Simulation summary

Crystal  Symmetry  System  Theory  Calculated band gap [eV]  lab value
titanium germanide (TiGe)  -  (001) thin film, about 9 Å thick, with Si for the outermost Ti  WC  0.00  -
silver copper tin selenide (Ag2CuSnSe4)  I-42m, tetragonal  (100) facet, 11.4 Å film  hybrid DFT (HSE06)  0.00  -
titanium carbide (Ti4C)  R-3m, rhombohedral  (10-11) facet, 7.7 Å film  DFT (r2SCAN)  0.00  -
Hf2PdH2  I4/mmm  (101) surface, 12.2 Å film  rev-vdW-DF2  0.00  -
lanthanum rhodium arsenide (La2RhAs2)  P63/mmc, hexagonal  -  SOGGA  0.00  -
La2STe2  Cmc21, orthorhombic  (010) facet, 8.8 Å film  hybrid DFT (HSE06)  2.08  -
MgTi2Ga2  P4/mbm  (100) surface, 10.4 Å film  DFT (r2SCAN)  0.00  -
gold oxide (Au3O4)  P21/c, monoclinic  (001) facet, 8.1 Å film  hybrid DFT (HSE06)  0.00  -
Sn2TaS2Se4  C2/m, monoclinic  atomically thin sheet, 2 layers  DFT-LDA  0.00  -
intermetallic Ti3Ni2AgAl15  Cm, monoclinic  -  DFT-LDA  0.00  -
Al3Ga2As3Sb2  I-4m2, tetragonal  -  PBE0  2.06  -
HgZn3STe3  Amm2  (010) surface, 8.5 Å film  HISS  1.37  -
La2Mg2Sb2N  I4/mmm, tetragonal  (001) facet, 8.0 Å film  vdW-DF3-opt2  0.00  -
titanium iron silicide (TiFe2Si)  Fm-3m, cubic  (110) facet, 9.9 Å film  HSE03  0.00  TiFe2Si (full Heusler L2_1, Fm-3m): band gap 0.4 eV (film, 300 K, optical absorption)
intermetallic YPd2Au8  C2/m, monoclinic  -  WC  0.00  -
In2Ga3PAs4  Imm2  -  DFT (r2SCAN)  0.62  -